compound; symmetry; system; theory; remark; result; experiment
hexagonal NiCuIn; P6_3/mmc; -; PBE; -; "lattice constant a 4.364 Å; lattice constant c 5.364 Å; density 8.901 g/cm³; mean distance to the nearest neighbour 2.573 Å"; -
trigonal W3MoS7Se; P3m1; (0001)-plane biaxial strain: -1%; PBE+D3(BJ); -; "lattice constant a 3.136 Å; lattice constant c 24.49 Å; density 7.568 g/cm³; mean distance to the nearest neighbour 2.410 Å; shortest distance from W to its first shell of neighbours 2.397 Å; longest distance from W to its first shell of neighbours 2.518 Å"; -
orthorhombic GeSiCSn; Pmm2; at 8 GPa; r2SCAN; -; "lattice constant a 3.178 Å; lattice constant b 3.883 Å; lattice constant c 5.429 Å; density 5.736 g/cm³; mean distance to the nearest neighbour 2.073 Å; shortest distance from C to its first shell of neighbours 1.874 Å"; -
antifluorite dilithium telluride; Fm-3m; at 2 GPa; r2SCAN; -; "lattice constant a 6.362 Å; density 3.649 g/cm³; mean distance to the nearest neighbour 2.755 Å; shortest distance from Li to its first shell of neighbours 2.755 Å; longest distance from Li to its first shell of neighbours 2.755 Å; change in volume -6.212 %"; "Li2Te (Fm-3m) at ambient pressure: a = 6.517 Å; Li2Te (fluorite, Fm-3m) at ambient pressure: density 3.39 g/cm³ (X-ray)"
Sr2MnMoO6; Fm-3m; at 2 GPa; PBEsol; -; "lattice constant a 7.680 Å; density 6.189 g/cm³; mean distance to the nearest neighbour 2.063 Å; mean distance from the Mn site to its 6 nearest neighbours 1.894 Å"; Sr2MnMoO6 ((NH4)3FeF6 type, Fm-3m) at ambient pressure: a = 7.98 Å, density 5.516 g/cm³ (X-ray density)
tetragonal Pb2RuNbO6; P4/mmm; (001)-plane biaxial strain: -2%; PBE; -; "lattice constant a 3.972 Å; lattice constant c 8.125 Å; density 9.124 g/cm³; mean distance to the nearest neighbour 2.130 Å; shortest distance from O to its first shell of neighbours 1.986 Å; longest distance from O to its first shell of neighbours 2.064 Å"; -
Ti3SiO8; P2/m; -; PBEsol; -; "lattice constant a 4.491 Å; lattice constant b 2.873 Å; lattice constant c 9.052 Å; density 4.261 g/cm³; mean distance to the nearest neighbour 1.866 Å; β of the conventional cell 90.55 °"; -
BaSrTi2O6; P4/mmm; +1.2% biaxial strain in the (110) plane; PBEsol; -; "lattice constant a 5.588 Å; lattice constant c 3.984 Å; density 5.564 g/cm³; mean distance to the nearest neighbour 2.135 Å; shortest distance from Ba to its first shell of neighbours 2.794 Å; longest distance from Ba to its first shell of neighbours 2.827 Å"; -
Hf2ZrTiO8; P-42m; -; PBEsol; -; "lattice constant a 5.024 Å; lattice constant c 5.037 Å; density 8.151 g/cm³; mean distance to the nearest neighbour 1.989 Å; shortest distance from Ti to its first shell of neighbours 1.860 Å; longest distance from Ti to its first shell of neighbours 1.860 Å"; -
rhombohedral Al7As4Sb3; R3m; (0001)-plane biaxial strain: -4.5%; PBE; -; "lattice constant a 4.016 Å; lattice constant c 73.94 Å; density 4.118 g/cm³; mean distance to the nearest neighbour 2.499 Å; shortest distance from Al to its first shell of neighbours 2.466 Å; longest distance from Al to its first shell of neighbours 2.674 Å"; -
monoclinic MnFe2CoNi2; P2/m; -; PBE; -; "lattice constant a 4.168 Å; lattice constant b 2.761 Å; lattice constant c 6.238 Å; density 8.119 g/cm³; mean distance to the nearest neighbour 2.459 Å; β of the conventional cell 102.3 °"; -
rhombohedral tantalum(IV) selenide (TaSe2); R-3m; -; PBE+D3(BJ); -; "lattice constant a 3.432 Å; lattice constant c 18.96 Å; density 8.732 g/cm³; mean distance to the nearest neighbour 2.596 Å"; a = 3.428, c = 19.1 Å (3R, phase reported at Ta excess x 0.03-0.25), density 8.593 g/cm³ (CdCl2 type, powder, X-ray density)
anhydrite (calcium sulphate); -; -; r2SCAN; -; "lattice constant a 7.006 Å; lattice constant b 6.204 Å; lattice constant c 7.011 Å; density 2.967 g/cm³; mean distance to the nearest neighbour 1.624 Å"; a = 6.992, b = 6.24, c = 6.999 Å (diffraction, on the paper's own axes), density 2.93 g/cm³ (anhydrite, pigment, specific gravity)
Sn2Ge3Si7; P3m1; -; r2SCAN; -; "lattice constant a 3.994 Å; lattice constant c 19.92 Å; density 3.933 g/cm³; mean distance to the nearest neighbour 2.417 Å"; -
orthorhombic Fe7Co; Pmmm; -; PBE; doubtful; "lattice constant a 2.437 Å; lattice constant b 3.626 Å; lattice constant c 9.757 Å; density 8.666 g/cm³; mean distance to the nearest neighbour 2.423 Å"; -
rhombohedral Hf3Ge3N8; R3; -; PBEsol; -; "lattice constant a 10.01 Å; lattice constant c 6.443 Å; density 7.707 g/cm³; mean distance to the nearest neighbour 1.902 Å"; -
trigonal Sn4S3Se4Te; P3m1; -; r2SCAN+D3(BJ); -; "lattice constant a 3.791 Å; lattice constant c 24.80 Å; density 5.458 g/cm³; mean distance to the nearest neighbour 2.673 Å; shortest distance from S to its first shell of neighbours 2.610 Å; longest distance from S to its first shell of neighbours 2.613 Å"; -
monoclinic SnCdSSe; Pm; (001)-plane biaxial strain: +3%; rev-vdW-DF2; -; "lattice constant a 4.262 Å; lattice constant b 4.236 Å; lattice constant c 11.21 Å; density 5.616 g/cm³; mean distance to the nearest neighbour 2.683 Å; shortest distance from S to its first shell of neighbours 2.630 Å"; -
Mg3Zn2O5; R-3m; -2% uniaxial strain along [1-100]; PBEsol; -; "lattice constant a 2.956 Å; lattice constant c 36.78 Å; density 5.011 g/cm³; mean distance to the nearest neighbour 2.084 Å; shortest distance from O to its first shell of neighbours 2.073 Å; longest distance from O to its first shell of neighbours 2.146 Å"; -
monoclinic Al12Sb3PAs8; Cm; (001)-plane biaxial strain: +0.5%; PBE; -; "lattice constant a 13.75 Å; lattice constant b 12.45 Å; lattice constant c 7.117 Å; density 3.655 g/cm³; mean distance to the nearest neighbour 2.493 Å; shortest distance from P to its first shell of neighbours 2.412 Å"; -
SnGe9; Imm2; +2.25% uniaxial strain along [100]; PBEsol; -; "lattice constant a 4.173 Å; lattice constant b 20.39 Å; lattice constant c 5.717 Å; density 5.273 g/cm³; mean distance to the nearest neighbour 2.480 Å; shortest distance from Ge to its first shell of neighbours 2.464 Å"; -
hexagonal HfNi2Sb; P6_3/mmc; (11-20)-plane biaxial strain: +1.5%; PBE; -; "lattice constant a 4.249 Å; lattice constant c 8.392 Å; density 10.73 g/cm³; mean distance to the nearest neighbour 2.596 Å; shortest distance from Hf to its first shell of neighbours 2.731 Å; longest distance from Hf to its first shell of neighbours 3.263 Å"; -
orthorhombic MnFe2Ni3; Pmma; -0.75% axial strain in the [001] direction; PBE; -; "lattice constant a 5.096 Å; lattice constant b 2.561 Å; lattice constant c 10.64 Å; density 8.198 g/cm³; mean distance to the nearest neighbour 2.525 Å; shortest distance from Mn to its first shell of neighbours 2.539 Å"; -
Ti3MoSi3Ge; Pm; -2% biaxial strain in the (001) plane; PBEsol; -; "lattice constant a 4.358 Å; lattice constant b 3.422 Å; lattice constant c 7.691 Å; density 5.742 g/cm³; mean distance to the nearest neighbour 2.558 Å; shortest distance from Ti to its first shell of neighbours 2.524 Å"; -